Computed values

Formula  Symmetry  System  lab value  Theory  Remark  Volume [Å³/atom]
3C-SiC  F4̄3m  biaxially strained by +1% in the (110) plane  unstrained SiC (F-43m): volume = 10.35 Å³/atom (diffraction)  GFN1-xTB (tight binding)  -  11.4
AgGe  Cmcm  -  -  r2SCAN  -  18.2
La₂TeH₄  R3̄m  -  -  ωB97X  -  17.2
MgHf₂O₅  Cmcm  -  -  PBEsol  -  13.2
AuCd  P4/mmm  -  AuCd (Pm-3m): volume = 18.30 Å³/atom (diffraction)  HSE06  doubtful: it relaxed to a cell whose proportions differ from the given one's by over 8%  18.9
ordered ZnSe₀.₅Te₀.₅  P4̄m2  -  -  r2SCAN  -  25.6
diamond cubic Sn  -  -  volume = 34.19 Å³/atom (diffraction)  revTPSS  -  35.3
Mo₄GaC₂As  P6̄m2  -  -  SOGGA  -  13.0